DFT results

Within DFT-PBEsol, AsK₂LiO₄ (space group P2₁/c, #14) is found to have a mean atomic volume of 16 Å3/atom.
Within r2SCAN with spin-orbit coupling, by independent particles and with the shift to HSE06's gap, Zn10Si9As12P4Te4 (space group I-4) (gap: HSE06, wavelength: 800, thickness: 500) is found to have a difference in optical absorption threshold between polarizations including spin-orbit interaction of 0.04 eV, an absorption coefficient at 800 nm with SOC of 0 per μm, an upper limit of solar power conversion efficiency (PCE) for a 500 nm film with SOC included of 17.8 % and an ε∞ (IPA+SOC) of 10.09.
Within r2SCAN+rVV10, S₆Ta₃Y(0001) (space group P6₃22, #182) is found to have an E_vac − EF of 2.7 eV.
CuHg2AlTe4 (space group I-42m) was studied in DFT-HSE06, where its theoretical energy gap equals 1.0 eV.
Within DFT-r2SCAN, Ca₉In₃O₂(0001) (space group P3̄m1, #164) is found to have an E_surf of 0.8 J/m2.
BiGeO₂Sc₂ (space group P4/nmm, #129) was studied in DFT-PBEsol, where its density ρ equals 6.35 g/cm3, its E_hull (compound itself excluded from the hull) equals 104 meV/atom and its D(EF) equals 0.25 per eV per atom.
The (10-11) surface of Cu14Zn9Si3 (space group R3m) was studied in DFT-r2SCAN, where its E_surf equals 1.3 J/m2.
As measured, SbSiTe3 (R-3) has a band gap of 0.6 eV (powder, optical absorption edge). Within HSE06+D3, SbSiTe₃ (space group R3̄, #148) is found to have a theoretical Eg^dir of 0.71 eV, a density ρ of 5.94 g/cm3 and an E_hull (compound itself excluded from the hull) of -22 meV/atom.
In the lab, I2Pt (P21/c) shows a density of 7.65 g/cm³. In the lab, I2Pt (phase not stated) shows a cohesive energy of 2.87 eV per atom (heats of formation). I₂Pt (space group Pnnm, #58) was studied in DFT-r2SCAN, where its density ρ equals 6.48 g/cm3, its E_hull (compound itself excluded from the hull) equals 34 meV/atom and its cohesion energy equals 2.91 eV/atom.
Within DFT-r2SCAN, the (031) surface of MnNi2Ge3 (space group Pnma) is found to have an E_surf of 1.3 J/m2.
Bi5Sb3C6H12Te10Cl4 (space group P1) was studied in HSE06 with spin-orbit coupling, where its HSE06 band-gap energy (SOC included) equals 0.24 eV, its spin splitting at the top of the valence band with the HSE06 hybrid functional equals 110 meV, its linear spin-splitting coefficient at the valence band maximum (HSE06) equals 1.79 eV Å, its HSE06 Rashba fraction of the VBM spin texture equals 99 %, its fraction of the valence-band-edge spin texture along a single axis (HSE06) equals 57 % and its HSE06-calculated overall uniaxial share of spin polarisation at the valence band edge equals 55 %.
Within DFT-r2SCAN, In₅O₂ (space group P3̄m1, #164) is found to have a magnetic moment per atom of 0.0 μB per atom.
Within Boltzmann equation in r2SCAN+U, Cu₃O₆W (space group Pa3̄, #205) (temperature: 300) (remark: without scattering by spins) is found to have a r2SCAN+U direction-averaged lattice thermal conductivity κL at room temperature of 1.60 W/(m·K), a minimum over directions of the lattice thermal conductivity κl at room temperature from Boltzmann transport using r2SCAN with a Hubbard U correction of 1.60 W/(m·K) and a lattice thermal conductivity anisotropy κ_max/κ_min at room temperature (r2SCAN+U, BTE) of 1.00.
Within DFT-r2SCAN, InTe₃Y (space group Fddd, #70) is found to have a ΔEf of -1.0 eV/atom.
Within DFT-r2SCAN, AlGa₂P₃ (space group I4̄m2, #119) is found to have a density ρ of 3.52 g/cm3, an E_hull (compound itself excluded from the hull) of 3 meV/atom and a cohesion energy of 3.83 eV/atom.
Within DFT-r2SCAN, Li3MgSbO5 (space group P-1) is found to have a mean atomic volume of 9 Å3/atom.
AlLiN₄W₂ (space group P3̄m1, #164) was studied in DFT-r2SCAN, where its theoretical energy gap equals 0.5 eV.
FeNi₂S₂ (space group C2, #5) (gap: HSE06, wavelength: 193, period: 100, width: 30, height: 150) was studied in r2SCAN, with independent particles, where its Re(ñ) of the film at 193 nm equals 2.12 and its thin-film extinction coefficient (k) at λ = 193 nm equals 1.51.
As measured, CuNb2O6 (P21/c) has a volume of 11.35 Å³/atom (diffraction). Within r2SCAN+U, monoclinic CuNb₂O₆ is found to have a mean atomic volume of 11 Å3/atom.
LiNi3AlO8 (space group R-3m) was studied in r2SCAN+U, where its density ρ equals 4.58 g/cm3 and its E_hull (compound itself excluded from the hull) equals 75 meV/atom.
GeHg₂Te₄ (space group P2₁2₁2₁, #19) was studied in r2SCAN+rVV10, where its density ρ equals 7.09 g/cm3, its E_hull (compound itself excluded from the hull) equals 31 meV/atom and its cohesion energy equals 2.32 eV/atom.
C₂Cl₂Zr₃ (space group R3̄m, #166) was studied in DFT-r2SCAN, where its ratio of the second-largest to the largest principal plasma energy equals 1, its solar absorptance αs (flat surface) equals 56 %, its visible light transmission (VLT) at 200 nm film thickness equals 0.00 %, its negative of the ratio of the real to the imaginary part of the permittivity at 555 nm equals 0.00, its reflectance at 555 nm equals 29 % and its reflectivity difference ΔR between polarisations at λ = 555 nm equals 26 points.
Within DFT-r2SCAN, LaP₃S₁₂SiSn₂Sr (space group P1, #1) is found to have a G-modulus of 17 GPa and a Young's modulus E of 42 GPa.
Within DFT-r2SCAN, Ge₃N₄Ra₂Sr₄ (space group Ccce, #68) is found to have a magnetic moment per atom of 0.0 μB per atom.